In2PAs [P-4m2] / PW91 / volume 27.8 Å³ per atom
CoNaCl3 [Cmcm, no. 63], -0.8% biaxial strain in the (001) plane / MACE-MPA-0 (machine-learned potential) / volume 20.4 Å³ per atom
NbV2N3 [P-6, no. 174], +2.25% biaxial strain in the (0001) plane / rSCAN / volume 10.4 Å³ per atom
AlCl3 [C2/m, no. 12], +0.5% uniaxial strain along [010] / PBE+D3(BJ) / volume 22.4 Å³ per atom [experimental value: unstrained AlCl3 (C2/m): volume = 22.09 Å³/atom (diffraction)]
Ti2C [Fd-3m, no. 227], -2% biaxial strain in the (001) plane / GGA-PBE / volume 13.2 Å³ per atom
ordered Sc0.4In0.2Al0.2Ga0.2N [Cm, no. 8], +1.5% biaxial strain in the (001) plane / SevenNet-0 (machine-learned potential) / volume 11.2 Å³ per atom
Sr2HfTiO6 [I4/m] / GGA-PBE / volume 13.1 Å³ per atom
Ni4TiSiO8 [F-43m] / r²SCAN / volume 9.8 Å³ per atom
PbSi4C3Ge2 [R3m, no. 160], at 4 GPa / GFN1-xTB (tight binding) / volume 15.5 Å³ per atom
rhombohedral TiBaO3 / DFT-LDA / volume 12.5 Å³ per atom [experimental value: volume = 12.84 Å³/atom (diffraction)]
AlB7N8 [Pmm2, no. 25] / DFT-LDA / volume 9.4 Å³ per atom
HfAl2SrO6 [P4/mmm, no. 123] / r²SCAN / volume 9.9 Å³ per atom
ZnMg2O3 [P-3m1, no. 164] / DFT-LDA / volume 9.2 Å³ per atom
MoNiP2 [P6_3/mmc, no. 194], +1.2% uniaxial strain along [0001] / DFT-LDA / volume 13.0 Å³ per atom
B1 RbCl / r²SCAN+D3(BJ) / volume 35.1 Å³ per atom [experimental value: volume = 35.63 Å³/atom (diffraction)]
MoW2N3 [P-6m2, no. 187], -3% uniaxial strain along [1-100] / MACE-MPA-0 (machine-learned potential) / volume 9.8 Å³ per atom
Ge2N2O [Cc, no. 9], -0.5% uniaxial strain along [010] / CHGNet 0.3.0 (machine-learned potential) / volume 13.6 Å³ per atom [experimental value: unstrained Ge2N2O (Cmc21): volume = 13.68 Å³/atom (diffraction)]
Sn2HfO6 [P-3m1, no. 164] / MACE-MPA-0 (machine-learned potential) / volume 11.0 Å³ per atom
Ba2PtAuAs2 [P-6m2] / PET-MAD-S 1.6 (machine-learned potential) / volume 26.7 Å³ per atom
PdNiSi2 [P21/m] / PW91 / volume 13.8 Å³ per atom
NbHf2C2N [I4mm, no. 107] / PET-MAD-S 1.6 (machine-learned potential) / volume 11.8 Å³ per atom
LaFe4Sn2 [P42/mnm] / GGA-PBE / volume 18.7 Å³ per atom
ordered Ge0.3Si0.7 [R3m, no. 160], +1.6% biaxial strain in the (010) plane / GFN1-xTB (tight binding) / volume 23.1 Å³ per atom
AlGa2As2Sb [I-4m2, no. 119], -0.5% biaxial strain in the (001) plane / GGA-PBE / volume 25.6 Å³ per atom